DFT results

compound	symmetry	system	functional	remark	result	expt.
tungsten trioxide (WO3)	#113	under biaxial strain of -1.2% in the (001) plane	BLYP	doubtful	hole mass (harmonic mean over directions) 1.540 m_e	-
SnSb2Te4	#119	-3% uniaxial deformation along [001]	GGA-PBEsol	-	theoretical band gap 0.00 eV	-
hafnium indium carbide MAX phase	#194	under biaxial strain of +3% in the (0001) plane	GGA-PBE	doubtful	energy relative to the unstrained cell 29.19 meV/atom	-
InGaN2	R3m	-	HSE	-	theoretical smallest direct gap 1.027 eV	In0.5Ga0.5N (alloy, wurtzite, P63mc): band gap = 1.75 eV (film, 295 K, optical absorption)
Sc2PbSnO6	#25	-	PBE0	-	theoretical smallest direct gap 3.079 eV	-
InAlPSb	P3m1	-	r²SCAN	-	elastic Debye temperature 295.4 K	-
Sc2AlN3	#71	-	r²SCAN	-	electron effective mass 0.34 m_e	-
CaMn2As2	P-3m1	-2% biaxial strain in the (0001) plane	GGA-PBEsol	doubtful	density of states within about 0.2 eV of the Fermi level 0.382 states/eV per atom	-
Zn3InAlO6	#160	-3.6% [1-100] uniaxial strain, lateral dimensions fixed	GGA-PBEsol	-	energy relative to the unstrained cell 11.82 meV/atom; uniaxial stress, positive in tension -8.871 GPa	-
Hg2ZnS2Se	#119	-	Stillinger-Weber (force field)	-	bulk modulus 67 GPa	-
Zn3SSeTe	#156	-	rev-vdW-DF2	doubtful: the gap is so narrow that the bands may be inverted	hole mass (harmonic mean over directions) 0.208 m_e	-
BaCa7Zn4S12	#6	-	revTPSS	-	electron effective mass 0.52 m_e	-
wurtzite indium antimonide	-	-	PBE+D3(BJ)	-	volume 34.8 Å³/atom	InSb (F-43m): volume = 33.98 Å³/atom (diffraction)
HPbOCl	#62	under +2.25% shear between [001] and [010]	LDA	-	energy relative to the unstrained cell 0.188 meV/atom; shear stress 0.177 GPa	-
ReWS3Se	-	atomically thin sheet	GGA-PBE	-	density of states within about 0.2 eV of the Fermi level 0.447 states/eV per atom	-
Sn4Ge2Se3Te3	#10	8 GPa	HSE	-	theoretical band gap 0.00 eV	-
Ga2AlNSb2	I-4m2	+1% biaxial strain in the (110) plane	GGA-PBE	-	volume 23.1 Å³/atom	-
PdCdP4	#7	-	GGA-PBEsol	-	volume 17.8 Å³/atom	-
ordered Mg0.75Zn0.25O	#123	-1.2% uniaxial deformation along [001]	vdW-DF-cx	-	volume 9.7 Å³/atom	-
ScSbSeTe2	-	atomically thin sheet	GGA-PBE	-	theoretical band gap 1.02 eV	-
AlB7N8	#187	1.5 GPa	PBE+D3(BJ)	-	volume 9.5 Å³/atom	-
GaAl2BN4	#187	-	HSE06+D3(BJ)	-	theoretical smallest direct gap 2.992 eV	-
Ga4TeSeS2	#156	-	PBE+D3	-	lowest optical phonon at the zone centre (negative if imaginary) 22.87 cm⁻¹	-
Sr2HfTiO6	#123	+0.5% uniaxial deformation along [100]	r²SCAN	-	lattice constant c 4.027 Å; density 6.383 g/cm³; mean distance to the nearest neighbour 2.146 Å; shortest distance from O to its first shell of neighbours 1.953 Å; longest distance from O to its first shell of neighbours 2.056 Å; mean transverse strain -0.124 %	-
B2 TaRu	#221	-	optB88-vdW	without LO-TO splitting	highest zone-center phonon 128 cm-1	-
CoPd3Ge2	#38	-	GGA-PBEsol	-	magnetic moment 0.26 μB/atom	-
InAlO3	#167	-	r²SCAN	-	hole mass (harmonic mean over directions) 5.658 m_e	-
ordered Na0.5Li0.5S	#156	under biaxial strain of +1% in the (0001) plane	TASK	doubtful	hole mass (harmonic mean over directions) 1.389 m_e	-
barium yttrium tantalate (Ba2YTaO6)	#225	-2% uniaxial deformation along [110]	HSE06@PBE	-	theoretical band gap 5.05 eV	unstrained Ba2YTaO6 (Fm-3m): band gap = 4.6 eV (powder, diffuse reflectance)
InGaSeTe	#187	-	PBE+D3(BJ)	-	bulk modulus 28 GPa	-
tin monosulfide (SnS)	#62	-	GGA-PBEsol	-	lattice constant a 11.12 Å; lattice constant b 3.986 Å; lattice constant c 4.228 Å; density 5.346 g/cm³; mean distance to the nearest neighbour 2.629 Å; shortest distance from S to its first shell of neighbours 2.629 Å	a = 3.98, b = 4.33, c = 11.18 Å (orthorhombic layered, on the paper's own axes), density = 5.08 g/cm³ (288 to 298 K)
ScIn3O6	#164	-	SevenNet-0+D3(BJ) (machine-learned potential)	-	formation energy -2.07 eV/atom	-